Calculated properties

crystal	symmetry	system	experiment	theory	remark	computed band gap E_g [eV]
Mo2CoNiSi2	R-3m, No. 166	(0001) biaxial strain, ε = -1%	-	DFT-PBEsol	-	0.00
AgAl3	C2/m, No. 12	(001) biaxial strain, ε = +1.6%	-	WC	-	0.00
PtP2SnSe6	C2, No. 5	uniaxial strain ε = -1% along [001]	-	HSE06@PBE	-	1.05
K4ZnP2	R-3m, No. 166	(0001) plane strained biaxially by +1%, remaining dimensions unchanged	-	HSE06@PBE	-	1.52
ordered MgS0.5Se0.5	R3m, No. 160	-	-	DFT-HSE06	-	3.76
ordered Sn0.125Si0.875C	P3m1, No. 156	uniaxial strain ε = -1% along [0001]	-	HSE06@PBE	-	1.83
Li2NbBiO6	R3, No. 146	(0001) biaxial strain, ε = -1%	-	HSE06@PBE	-	2.98
Bi2Se3	-	ultrathin sheet	-	DFT-PBEsol	-	0.83
rock-salt BaS	Fm-3m	-1% uniaxial strain along [110]	unstrained BaS (NaCl type, Fm-3m): band gap 3.81 eV (single crystal, 2 K, indirect, X conduction band to Gamma valence band)	DFT-PBE	-	2.15
AlTaO4	C2/m	-	-	DFT-PBE	-	4.11
BiBr	C2/m	-	-	r²SCAN0	-	1.92
ZrSnS4	-	ultrathin sheet, with the lattice vectors of ZrSnSe4	-	DFT-PBE	-	0.41
PbSi5N8	I-4, No. 82	-	-	DFT-r2SCAN	-	2.54
Cu2ZnSnSe4	I-42m	-	Cu2ZnSnSe4 (kesterite, I-4): band gap 1.0 eV (approximate value)	MS2	-	0.00
CuTe2I	-	ultrathin sheet	-	DFT-HSE06	-	1.82
Hf2TiSnS8	-	ultrathin sheet, uniaxial strain of +1.5% in the sheet plane, transverse to the shortest primitive vector	-	HSEsol	doubtful: the step to a band edge, which was taken from another method's bands, may not hold here	1.39
hexagonal LiO	P63/mmc	+1.6% uniaxial strain along [11-20], other dimensions held	unstrained LiO (P63/mmc): optical gap 3.0 eV (powder, 295 K, UV/Vis diffuse reflectance)	HSE06@PBE	-	4.23
SiGe	R-3m	-	Si0.5Ge0.5 (alloy, amorphous): optical gap 1.43 eV (film, hydrogenated a-Si,Ge:H, about 50 at.% Ge, magnetron sputtered, Tauc plot)	LAK	-	0.95
Rh5B4	P63/mmc, No. 194	(10-10) biaxial strain, ε = +2.4%	-	DFT-PBEsol	-	0.00
Cu2ZnPbS4	I-4	-	-	DFT-PBEsol	-	0.00
Cd2ZnS3	P3m1	on the lattice of Cd2ZnSe3	-	rSCAN	-	1.24
Hf2N	P42/mnm, No. 136	-	-	rSCAN	-	0.00
HfZr2TiSi4	Pm, No. 6	(100) biaxial strain, ε = +2.4%	-	DFT-PBE	-	0.00
ordered Sc0.5Ga0.5N	Pmc21, No. 26	-	-	DFT-r2SCAN	-	2.91
HfSiO4	R-3m, No. 166	-	HfSiO4 (amorphous): band gap 6.0 eV	HSE06@PBE	-	3.41
K2ClBr	R-3m	+1.5% uniaxial strain along [11-20]	-	HSE06@PBE	-	5.59
RbSr3AsSe2	P4/mmm, No. 123	(001) biaxial strain, ε = -3%	-	AM05	-	0.00
La3ScBr3	Pm-3m, No. 221	with the lattice vectors of La3GaBr3	-	WC	-	0.00
Hf2SnSiO8	I-4m2, No. 119	(110) plane strained biaxially by -4.5%, remaining dimensions unchanged	-	HSE06@PBE	-	6.07
ZnGeP2	Pna21, No. 33	-	ZnGeP2 (chalcopyrite, I-42d): band gap 2.2 eV (0 K, direct)	PBE+D3	-	1.00
RbAsF6	R-3, No. 148	P = 6 GPa	-	DFT-PBE	-	5.07
Sb2Te3	-	ultrathin sheet, isotropic in-plane strain of +6%	-	HSE03	-	0.38